DFT results

1. RuAl3 (P42/mnm), In substituting for Al (9-fold site), 1 in 24: HSE theoretical max. energy gap near E_F 0.501 eV, theoretical HOMO-LUMO energy gap ΔE_HL 0.501 eV
2. Ni1 O2 Rb3 (P4₂/mnm, No. 136): GGA-PBEsol density of states N(E) averaged over approximately E_F ± 0.4 eV 0.469 states/eV per atom, maximum local spin moment 0.746 μ_B
3. Cu1 Ru1 (P6̄m2, No. 187): r2SCAN+rVV10 (remark: doubtful: it includes the strain energy of another functional's geometry) ΔE_f 0.34 eV per atom
4. Al3 In2 N7 Sc2 (R3̄m, No. 166), N-site P (next to 3 Al and 3 Sc), x_P = 14.3%: GGA-PBEsol theoretical HOMO-LUMO energy gap ΔE_HL 0.000 eV
5. Hf2 S2 Se4 Zr1, neutral Hf vacancy in a sheet, 27 atoms per supercell, pure elements as reference: PET-OMat-S (machine-learned potential) (remark: doubtful: the cell, or its vacuum, may be too small for this result) ΔE_f 6.96 eV
6. V9 W1 (P2₁/m, No. 11), (010)-oriented surface, 8.4 Å slab: GGA-PBEsol E_surf 2.77 J/m^2
7. C2 Ta2 V1 (R3̄m, No. 166), (112̄0)-oriented surface, 6.1 Å slab: HISS+SOC theoretical bandgap 0.00 eV
8. Ag2 Ti1 (P6/mmm, No. 191), Ag-site In, 1 out of 18: DFT-LDA (remark: doubtful: it includes the strain energy of another functional's geometry) substitutional energy -0.68 eV
9. Ba1 Cl1 N3 (P2₁/m, No. 11): r2SCAN+SOC (remark: doubtful: it includes the strain energy of another functional's geometry) ΔE_f -1.07 eV per atom
10. Fe6 Ga2 N1 (P4/mmm, No. 123), N-site S, 1 out of 4: SevenNet-0 (machine-learned potential) substitutional energy 0.88 eV
11. K4 Li1 Na1 P2 (C2/m, No. 12): DFT-LDA (remark: doubtful: it includes the strain energy of another functional's geometry) enthalpy of mixing ΔH_mix from the P63/mmc end members K₂NaP and K₂LiP 5.443 meV/atom
12. monoclinic Cu2SiS3 (Cc), (010) surface, 11.0 Å film: DFT-LDA theoretical minimum direct energy gap 1.151 eV [experimental value: bulk Cu2SiS3 (Cc): band gap 2.56 eV (powder)]
13. Eu1 Pt2 Si2 (Fmmm, No. 69), neutral Si antisite on the Pt site, supercell of 30 atoms: GGA-PBEsol (remark: doubtful: the average over energy may be far from the value at the Fermi level itself, and can even change the other way) density of states N(E) averaged over approximately E_F ± 0.4 eV 1.427 states/eV per atom
14. Ac1 H1 O2 (P2₁/m, No. 11), (100)-oriented surface, 8.7 Å slab: HSE theoretical minimum direct energy gap 4.464 eV
15. IrB (P-6m2): r²SCAN lattice parameter a 3.034 Å, lattice parameter c 2.698 Å, crystal density 15.67 g/cm^3, mean nearest-neighbour distance 2.211 Å, smallest interatomic separation 2.211 Å [experimental value: a = 2.815, c = 2.823 Å (WC type)]
16. La1 Lu5 Nb2 O14 (C2/m, No. 12): r²SCAN volume 12.9 Å³/atom